Ho₂InSe (101) surface [Cmcm, #63] | r2SCAN meta-GGA | work function 3.52 eV
Nb₃B₄ (017) surface [Immm, #71] | r2SCAN meta-GGA | work function 4.05 eV [measured: Nb3B4 (Immm): work function = 3.89 eV (298 K)]
Sc₂MgO (101̄1) surface [R3̄m, #166] | DFT (PBEsol) | work function 3.35 eV
Hf₂Ge (101) surface [I4/mcm, #140] | r2SCAN meta-GGA | work function 3.49 eV
ZrTiPd (010) surface [Amm2, #38] | r2SCAN meta-GGA | work function 3.87 eV
beta-LuAlB₄ (131) surface | r²SCAN+rVV10 | work function 4.28 eV
Mg3Al2 [P4132], (210) surface | r2SCAN meta-GGA | work function 3.85 eV
Y3GaN2 [P63/mmc], (10-10) surface | r2SCAN meta-GGA | work function 2.55 eV
W₅N₆ (101̄2) surface [P6₃/mcm, #193] | r2SCAN meta-GGA | work function 4.00 eV
Ni₅GeSi (112) surface [P4/mmm, #123], spin-paired calculation | r2SCAN meta-GGA | work function 4.97 eV
Y₄InN₃ (213̄0) surface [P6₃/mmc, #194] | r2SCAN meta-GGA | work function 2.50 eV
MgCu₄In (100) surface [F4̄3m, #216] | DFT (PBEsol) | work function 4.01 eV
RuRh4 [I4/m], (101) surface | r2SCAN meta-GGA | work function 4.50 eV
Ti₄BN₂ (101) surface [C2/m, #12] | r2SCAN meta-GGA | work function 3.80 eV
Pt₂Al (210) surface [Pnma, #62] | r2SCAN meta-GGA | work function 5.06 eV
Lu [P63/mmc], (10-11) surface | r²SCAN+rVV10 | work function 3.44 eV [measured: Lu (P63/mmc): work function = 3.3 eV (experimental value quoted from Michaelson's 1977 compilation)]
Nb₃SnC (011) surface [Cmcm, #63] | r2SCAN meta-GGA | work function 3.86 eV
Sc3GaO [Pm-3m], (110) surface | r2SCAN meta-GGA | work function 2.83 eV
Ti₆ON₂ (21̄1̄1) surface [P3̄1m, #162] | r2SCAN meta-GGA | work function 3.99 eV
Ge3Te4 [R-3m], (01-18) surface | r²SCAN+rVV10 | work function 4.61 eV
La₂N (101̄7) surface [R3̄m, #166] | DFT (PBEsol) | work function 2.64 eV
PrCo2As2 [I4/mmm], (105) surface | r2SCAN meta-GGA | work function 3.45 eV
Hf₂Al (103) surface [I4/mcm, #140] | DFT (PBEsol) | work function 3.83 eV
LuPt (001) surface [Pnma, #62] | r2SCAN meta-GGA | work function 3.45 eV